Calculated properties

| compound | symmetry | system | lab value | method | remark | result |
|---|---|---|---|---|---|---|
| KBe4As3 | #123 | - | - | PET-OMat-S (machine-learned potential) | without LO-TO splitting | highest phonon wavenumber at q = 0 (without LO–TO splitting) 534 cm-1 |
| HfGeSi2O8 | #143 | +1.6% biaxial strain in the (0001) plane, other dimensions held | - | r²SCAN | - | E(ε) − E(0) 0.769 meV/atom; average of the two in-plane principal stresses (tension taken as positive) 0.720 GPa |
| Ba2SrZr2HfO9 | P-3m1 | - | - | G0W0+BSE | - | n_BSE(589 nm) 2.111 |
| CoB | I41/amd | +0.5% biaxial strain in the (001) plane | unstrained CoB (Pnma): volume = 7.86 Å³/atom (diffraction) | r²SCAN | - | V/N 7.7 Å³/atom |